According to PET-MAD-S 1.6+D3(BJ) (machine-learned potential), lithium gallium disulfide (LiGaS2) (P-4m2) has an elastic stiffness constant C44 of 26.66 GPa, a polycrystalline Poisson's ratio ν (Hill average) of 0.296, a longitudinal sound speed in the polycrystalline material of 5.277 km/s, a transverse sound velocity vt of the polycrystalline aggregate of 2.839 km/s and a Debye temperature from elastic wave velocities of 351.4 K.

According to optB86b-vdW, Zn6S2TeSe3 (P1) (uniaxial strain ∥ [001]: -0.75%) has a calculated minimum direct energy gap of 1.297 eV.

According to LDA, HfSiC2 (Pmn2_1) has a density of states within about 0.2 eV of the Fermi energy of 0.168 states/eV per atom.

At the PET-OMat-S+D3(BJ) (machine-learned potential) level, AlGaTe2 (Cm) shows a V/N of 30.1 A^3/atom.

At the SevenNet-0 (machine-learned potential) level, AlNiRuMn (F-43m) (uniaxial strain ∥ [001]: +0.75%) shows an E_strained − E_unstrained of 0.141 meV per atom and a longitudinal stress in uniaxial tension (+) or compression (−) of 0.472 GPa.

At the GW (G0W0 from r2SCAN) level, Ca2SrBaO8 (C2/m) shows a calculated bandgap of 5.25 eV.

According to PBEsol, CaK2I2Br2 (Cm) has a transverse sound velocity vt of the polycrystalline aggregate of 1.499 km/s and a Debye temperature from elastic wave velocities of 149.9 K.

At the PBEsol level, Pt2TiMg (P4/mmm) shows a bulk modulus B0 of 158 GPa.

According to PBEsol, Al7P4Sb3 (R3) has a formation energy from the elements of -0.35 eV/atom.

According to PET-OMat-S (machine-learned potential), nickel orthogermanate (Ni2GeO4) (Fd-3m) (at a pressure of 12 GPa) (remark: without LO-TO splitting) has a top zone-centre optical mode of 769 cm-1.

At the optB86b-vdW level, SnCa2Sb2 (Immm) shows a density of states within about 0.2 eV of the Fermi energy of 0.374 states/eV per atom.

At the PBEsol level, CuAuBa2 (R3m) (uniaxial strain ∥ [1-100]: +2.4%) shows a V/N of 36.3 A^3/atom.

According to PBEsol, wurtzite MgSe (P63mc) (+1.2% biaxial strain in the (11-20) plane) has a lowest optical-branch frequency at the BZ center (negative for an imaginary mode) of 53.30 cm-1, an average lattice thermal conductivity at 300 K of 17.25 W/m-K, a lattice thermal conductivity perpendicular to the c axis at 300 K of 16.41 W/m-K, a κL along the c axis at 300 K of 18.94 W/m-K and a mean κ_lat of the monoisotopic crystal at T = 300 K of 18.51 W/m-K.

At the r2SCAN level, Sn2La (P-3m1) (constrained to the SrSn2 lattice) shows a bulk resistivity × MFP, basal plane of 12.21 10⁻¹⁶ Ω m² and a c-axis resistivity–mean free path product of 12.50 10⁻¹⁶ Ω m².

According to HSE06, Sr2SnO4 (Cmce) (at 10 GPa) has a lowest optical-branch frequency at the BZ center (negative for an imaginary mode) of 48.41 cm-1.

At the r2SCAN level, AgAuCa2 (P4/mmm) shows a bulk resistivity at room temperature of 11.5 μΩ·cm.

According to SevenNet-0 (machine-learned potential), Al3InN3Sb (Pm) (remark: doubtful: it relaxed to a cell whose proportions differ from the given one's by over 8%; without LO-TO splitting) has a top zone-centre optical mode of 705 cm-1.

At the HISS level, SnMgBeSiP4 (I-4) shows a calculated minimum direct energy gap of 2.381 eV.

At the LDA level, SnTiS2Se2 (P-3m1) (at a pressure of 6 GPa) shows a density of states within about 0.2 eV of the Fermi energy of 0.197 states/eV per atom.

At the r2SCAN+SOC level, Al2In3PSb4 (R3m) ((0001) in-plane biaxial strain of +2%) shows a V/N of 31.7 A^3/atom.

At the HLE17 level, MnCd2S3 (P6_3mc) ((11-20) in-plane biaxial strain of +3%) (remark: not the ground state) shows a maximum atom-resolved spin moment of 4.563 μB.

According to MACE-MPA-0 (machine-learned potential), PdCoNb4Ti6 (I4/mmm) ((110) biaxial strain, ε∥ = +1.5%, ε⊥ = 0) has a lowest optical-branch frequency at the BZ center (negative for an imaginary mode) of 68.25 cm-1.

According to PET-OMat-S (machine-learned potential), HfZrInAl (P4mm) has a lowest optical-branch frequency at the BZ center (negative for an imaginary mode) of 86.34 cm-1.

At the PET-MAD-S 1.6+D3(BJ) (machine-learned potential) level, SnGa2ZnO6 (P-3m1) shows an elastic stiffness constant C44 of 26.07 GPa and a polycrystalline Poisson's ratio ν (Hill average) of 0.261.

According to OFR2, Ru2CuPtO8 (Immm) has a V/N of 10.4 A^3/atom.

According to PBEsol, Hg4SnSe5 (I-4) (remark: without LO-TO splitting) has a top zone-centre optical mode of 168 cm-1.

According to MACE-MPA-0 (machine-learned potential), InTi2N (R3m) (constrained to the Hf2InN lattice) (remark: without LO-TO splitting) has a top zone-centre optical mode of 456 cm-1.

In the lab, NbS2 (P-3m1) shows a = 3.42, c = 5.938 Å (film, 293 K, synchrotron powder XRD). In the lab, NbS2 (rhombohedral, R3m) shows a density of 4.4 g/cm³ (298 K). According to r2SCAN+D3(BJ), 1T-NbS2 (P-3m1) has an a-axis length of 3.371 Å, a c lattice constant of 5.892 Å, a density of 4.496 g/cm^3, an average nearest-neighbor distance of 2.473 Å and a mean S–neighbor distance (3 nearest neighbors) of 2.473 Å.

In experiments on CdSe (hexagonal, P63mc), the thermal conductivity is 0.09 W/(cm K). According to PBEsol, zinc blende cadmium(II) selenide has an average lattice thermal conductivity at 300 K of 9.371 W/m-K and a mean κ_lat of the monoisotopic crystal at T = 300 K of 9.715 W/m-K.

According to PBEsol, Ta5Ru (Cmmm) (remark: without LO-TO splitting) has a top zone-centre optical mode of 201 cm-1.

At the PET-OMat-S (machine-learned potential) level, SnHgCu2STe3 (Cm) shows a V/N of 28.6 A^3/atom.

At the r2SCAN level, In2Al2NAs3 (Cm) shows a lowest optical-branch frequency at the BZ center (negative for an imaginary mode) of 50.39 cm-1.